Calculated properties

[PBEsol] Rb2NaBiF6 [No. 14], compare: mixture: volume in PBEsol = 18.20 Å³ per atom, formation energy in PBEsol = -2.642 eV per atom; vs experiment: Rb2NaBiF6 (Fm-3m): volume = 18.24 Å³/atom (diffraction)